First-principles data

crystal, space group, case, measured, theory, result
Fe12GaGe3, "Imm2, No. 44", "spin-polarized, FM", -, PBEsol, a 5.068 Å; cell parameter along the b axis 8.264 Å; unit-cell edge length c 8.776 Å; density ρ 8.653 g/cm3; avg. NN distance rNN 2.475 Å
C5FeO5, C2/c, -1.2% biaxial strain in the (100) plane, "C5FeO5 (C2/c): a = 11.71, b = 6.8, c = 9.28 Å (X-ray diffraction, on the paper's own axes)", HSE06+D3, a 11.79 Å; cell parameter along the b axis 6.664 Å; unit-cell edge length c 9.194 Å; density ρ 1.894 g/cm3; avg. NN distance rNN 1.202 Å; shortest C–X distance (X in the first shell) 1.141 Å